First-principles data

tetragonal FeGa₂Sn (P4̄, tetragonal) by r2SCAN meta-GGA -> volume 19.6 Å³/atom
orthorhombic SiNF (Pca2₁, orthorhombic) by r2SCAN meta-GGA -> shear modulus 42 GPa, Young's modulus 99 GPa
orthorhombic Ni₂ZrS₄ (Cmmm, orthorhombic) by r2SCAN+rVV10 -> calculated least direct gap 0.97 eV
monoclinic Li₂Mn₄FeAlO₈ (Cc, monoclinic) by r2SCAN+U -> density 3.85 g/cm³, energy above competing phases 21 meV/atom
trigonal WBi₃ (P3m1, trigonal) by r2SCAN+rVV10 -> volume 30.6 Å³/atom
orthorhombic Ba₄As₂Te (Pnma, orthorhombic) by r2SCAN+rVV10 -> shear modulus 15 GPa, Young's modulus 38 GPa
Fe2CoBe7Al2 (R-3m) by r2SCAN meta-GGA -> largest atomic moment 2.36 μB, magnetisation 0.40 T, size of the spin polarisation at Fermi level 8 %, lead of parallel spins over the best other order 13 meV per magnetic atom
(1 1 0)-oriented tetragonal MnFe₂Ru surface (P4/mmm, tetragonal) by r2SCAN meta-GGA -> surface energy 2.49 J/m2
tetragonal Ti₂W₃B₆ (I4₁md, tetragonal) by r2SCAN meta-GGA -> bulk modulus 313 GPa
tetragonal titanium dioxide (I4̄2d, tetragonal) by r2SCANh -> calculated least direct gap 4.95 eV, density 2.83 g/cm³, energy above competing phases 158 meV/atom; vs lab value: TiO2 (anatase, I41/amd): smallest direct gap 3.98 eV (experiment quoted from earlier work); TiO2 (rutile, P42/mnm): density 4.245 g/cm³
monoclinic NaRh₂NbO₆ (P2₁/m, monoclinic) by r2SCAN+rVV10 -> energy of formation -1.83 eV/atom
orthorhombic BaPdAl₂O₅ (Cmcm, orthorhombic) by r2SCAN meta-GGA -> net moment 0.00 μB/atom
hexagonal CuZn₂O₃ (P6₃/mmc, hexagonal) by r2SCAN meta-GGA -> density 6.03 g/cm³, energy above competing phases 124 meV/atom, cohesive energy 3.78 eV/atom, states at Fermi level 0.18 per eV per atom
monoclinic indium monoselenide (C2/m, monoclinic) by r2SCAN+rVV10 -> energy of formation -0.61 eV/atom; vs lab value: InSe (phase not stated): formation enthalpy -28 kcal/mol (298 K)
rhombohedral CuSnP (R3m, rhombohedral) by HSE06+D3 -> density 6.59 g/cm³
tetragonal MgBe₆C₂N₂ (P4̄m2, tetragonal) by r2SCAN meta-GGA -> shear modulus 159 GPa, Young's modulus 370 GPa
triclinic ScZr₂SiP₂S₁₂Cl (P1̄, triclinic) by HSE06 hybrid DFT -> calculated least direct gap 2.74 eV
tetragonal Ta₂VO₆ (P4₂/mnm, tetragonal), transition: Néel by HSE06 fit to orders -> Curie-Weiss temperature by the fit to orders in HSE06 -32 K
orthorhombic Cr₅B (Pmmm, orthorhombic) by r2SCAN meta-GGA -> largest atomic moment 2.48 μB, magnetisation 0.09 T, size of the spin polarisation at Fermi level 21 %
cubic chromium nitride (F4̄3m, cubic) by r2SCAN meta-GGA -> volume 10.6 Å³/atom; vs lab value: CrN (Fm-3m): volume 8.92 Å³/atom (diffraction)
orthorhombic HfTi₂O (Cmmm, orthorhombic) by r2SCAN meta-GGA -> net moment 0.00 μB/atom
orthorhombic Mo₂Mn₄Zn₃Al₂B₂ (Cmmm, orthorhombic) by r2SCAN meta-GGA -> largest atomic moment 3.83 μB, magnetisation 0.00 T, size of the spin polarisation at Fermi level 0.00 %, lead of parallel spins over the best other order -32 meV per magnetic atom
orthorhombic CoPd₅CuGaS₂ (C222, orthorhombic) by DFT (PBEsol) (remark: the magnetic order is undecided) -> net moment 0.00 μB/atom
SiO2 (I-42d) by PBE0 -> calculated band gap 8.46 eV; vs lab value: SiO2 (quartz, P3121): band gap 9.0 eV (approximate)